DFT results

- ordered Cd0.8Zn0.2Se (I-4m2), +1.6% [001] uniaxial strain: mBJ calculated band gap 1.96 eV
- InPS4 (I-4), -0.75% (100) biaxial strain: GLLB-SC calculated band gap 4.08 eV; vs lab value: unstrained InPS4 (I-4): band gap 3.44 eV
- InGaAlN3 (Cm): HSE06@PBE calculated band gap 2.35 eV
- beryllium chloride (BeCl2) (P-3m1): WC calculated band gap 5.72 eV
- ordered Ba0.5Ca0.5TiO3 (I-42m): r2SCANh calculated band gap 3.23 eV
- LiCdAsO4 (I-4): DFT-PBEsol calculated band gap 2.50 eV
- TiWCP (R3m): rev-vdW-DF2 calculated band gap 0.00 eV
- GeSi3O8 (Cmmm), +1.6% biaxial strain in the (001) plane: DFT-PBE calculated band gap 3.75 eV
- WMoC (Pnc2), +3% [100] uniaxial strain: SCAN calculated band gap 0.00 eV
- PbCaSn2O6 (P4/mmm): r2SCAN+rVV10 calculated band gap 2.55 eV
- Rb2VNbO6 (Fm-3m): GW (G₀W₀@PBE) calculated band gap 1.15 eV
- Si2GeN4 (P21/m), +2% uniaxial strain along [010], other dimensions held: HSE06@PBE calculated band gap 4.91 eV
- ordered Ga1.5Al0.5O3 (Cm), +3% (001) biaxial strain: GW (G₀W₀@PBE) calculated band gap 4.24 eV; vs lab value: Ga1.5Al0.5O3 (alloy, monoclinic beta, C2/m): band gap 5.15 eV (film, XPS energy loss onset)
- ordered W0.5Mo0.5O3 (Pmm2), +1% (010) biaxial strain: HSE06@PBE calculated band gap 1.83 eV
- ordered In0.5Ga0.5Te, sheet: DFT-r2SCAN calculated band gap 1.76 eV
- WMoN2 (P-3m1), +2% biaxial strain in the (10-10) plane, other dimensions held: DFT-PBEsol calculated band gap 0.00 eV